Computed values

SCAN predicts that cubic sodium chlorate has an enthalpy of formation of -0.75 eV atom⁻¹. Experimentally, it has a formation enthalpy of -365.8 kJ/mol (cubic).
r2SCANh gives B2 LuIr an atomic volume of 18.6 Å³/atom. In the lab, it shows a volume of 18.50 Å³/atom (diffraction).
hybrid DFT (HSE06) predicts that cubic cobalt(II) oxide (space group Fm-3m) has a TO phonon wavenumber at the Brillouin zone centre of 345 1/cm. Measurements on it find a zone-centre TO phonon of 349 cm⁻¹ (infrared).
LC-ωPBE gives rocksalt rubidium iodide (r2SCAN+rVV10 optimized structure) a calculated minimum direct band gap of 9.77 eV. When it is measured, the band gap is 6.1 eV (rocksalt).
DFT (PBEsol) gives orthorhombic bismuth tantalate (remark: of the electrons alone, at long wavelengths) an optical index n of 2.45 and a linear birefringence of 0.0919.
PBE0 predicts that monoclinic lithium zirconate (space group C2/c) has an enthalpy of formation of -2.85 eV atom⁻¹. Measurements on Li2ZrO3 (C2/c) find a formation enthalpy of -1760.2 kJ/mol (298.15 K).
r2SCAN+D4 gives beta-sodium borohydride (space group P42/nmc) (remark: in the model cell's axes, which needn't be the real crystal's) a single-crystal elastic constant C11 of 46.4 GPa, a single-crystal elastic constant C12 of 8.3 GPa, a single-crystal elastic constant C13 of 11.4 GPa, a single-crystal elastic constant C33 of 50.3 GPa, a single-crystal elastic constant C44 of 10.2 GPa and a single-crystal elastic constant C66 of 10.4 GPa.
PBE0 predicts that UB4 (uranium tetraboride) (space group P4/mbm) has a magnetic moment per atom of 0.47 μB per atom.
optB88-vdW predicts that CeS (cerium monosulfide) (space group Fm-3m) has an enthalpy of formation of -2.17 eV atom⁻¹. Experiment gives it a formation enthalpy of -459.4 kJ/mol (298 K).
DFT (r2SCAN) predicts that Heusler Co2TiAl (space group Fm-3m) has an atomic volume of 12.3 Å³/atom.
DFT (PBE) predicts that RbSb (space group P212121) has an enthalpy of formation of -0.43 eV atom⁻¹. Experimentally, it has a formation enthalpy of -100 kJ/mol (298.15 K, National Bureau of Standards selected value).
revPBE predicts that FeOCl (iron oxychloride) (space group Pmmn) (remark: it relaxed far from the starting structure) has an enthalpy of formation of -0.97 eV atom⁻¹. Experimentally, it has a formation enthalpy of -97.65 kcal/mol, or -1.412 eV/atom (298 K).
r2SCANh predicts that wurtzite zinc sulphide (space group P63mc) has a G (polycrystalline average) of 35.5 GPa, an aggregate Young's modulus of 92.6 GPa, an isotropic Poisson's ratio of 0.305, a single-crystal elastic constant C11 of 129 GPa, a single-crystal elastic constant C12 of 59.7 GPa and a single-crystal elastic constant C13 of 45.8 GPa. As measured, it has a shear modulus of 33.3 GPa (single crystal), a Young's modulus of 87.3 GPa (single crystal), a Poisson's ratio of 0.31 (single crystal), a C11 of 131.2 GPa, a C12 of 59 GPa (single crystal, ultrasonic) and a C13 of 50.9 GPa.
r2SCAN0 predicts that benitoite-type BaTiSi3O9 has a G (polycrystalline average) of 65.9 GPa, an aggregate Young's modulus of 169 GPa, an isotropic Poisson's ratio of 0.280, a single-crystal elastic constant C11 of 208 GPa, a single-crystal elastic constant C12 of 72.3 GPa and a single-crystal elastic constant C13 of 88.5 GPa.
CAM-B3LYP predicts that LuCd4O(BO3)3 (space group Cm) (on the r2SCAN structure) has a calculated band gap Eg of 6.91 eV.
vdW-DF2 predicts that Li2Pd3B (space group P4332) has an atomic volume of 14.2 Å³/atom. Measurements on Li2Pd3B (P4332) find a volume of 12.83 Å³/atom (diffraction).
DFT (PBE) predicts that alpha-NbO2 (space group I41/a) has an atomic volume of 12.0 Å³/atom. Measurements on NbO2 (I41/a) find a volume of 11.72 Å³/atom (diffraction).
r2SCAN+D3 predicts that ulexite (NaCaB5O6(OH)6·5H2O) has an enthalpy of formation of -1.75 eV atom⁻¹.
rVV10 predicts that rocksalt magnesium sulfide (space group Fm-3m) has a calculated band gap Eg of 2.69 eV.
PBE+D3 predicts that KNb3O8 (potassium triniobate) (space group Cmcm) has an enthalpy of formation of -2.62 eV atom⁻¹.
HSEsol predicts that B2 ScAg (space group Pm-3m) has an atomic volume of 19.6 Å³/atom. Measurements on it find a volume of 19.86 Å³/atom (diffraction).
B3LYP predicts that fluorite europium(II) fluoride has a TO phonon wavenumber at the Brillouin zone centre of 175 1/cm. In the lab, it shows a zone-centre TO phonon of 194 cm⁻¹ (fluorite, 298 K).
vdW-DF2 gives Pd2TiIn (space group Fm-3m) an enthalpy of formation of -0.44 eV atom⁻¹.
vdW-DF3-opt2 predicts that cubic BaSnO3 (space group Pm-3m) has a calculated band gap Eg of 0.73 eV. As measured, it has a band gap of 3.0 eV (perovskite, approximate).
DFT (PBE) predicts that Rb2TeI6 (space group Fm-3m) has a lattice constant a of 11.932 Å.
rVV10 predicts that MoI2 (molybdenum diiodide) (space group Cmce) has a local spin moment on Mo of 0.00 Bohr magnetons.
r2SCAN0 predicts that delafossite cuprous aluminate (space group R-3m) has a lattice constant a of 2.834 Å and a unit-cell parameter c of 16.853 Å. Experimentally, it has a = 2.864, c = 16.95 Å (rhombohedral).
hybrid DFT (HSE06) predicts that LaTi2Al20 (space group Fd-3m) has a Debye temperature of 583 K.
MS2 gives 2H-molybdenum diselenide an atomic volume of 21.6 Å³/atom.
HSE06+D3 predicts that In4Te3 (tetraindium tritelluride) (space group Pnnm) has a lattice constant a of 12.586 Å, a lattice parameter b of 15.238 Å and a unit-cell parameter c of 4.424 Å. In experiments on it, a = 12.749 Å (single crystal, single-crystal X-ray diffraction, on the paper's own axes).
vdW-DF-cx predicts that CaTaO2N (space group Pmc21) has an enthalpy of formation of -2.56 eV atom⁻¹.
DFT (r2SCAN) gives beta-K2SO4-type thallium selenate an enthalpy of formation of -0.91 eV atom⁻¹. Experiment gives Tl2SeO4 (Pnma) a formation enthalpy of -635.8 kJ/mol (298.15 K, solubility measurements).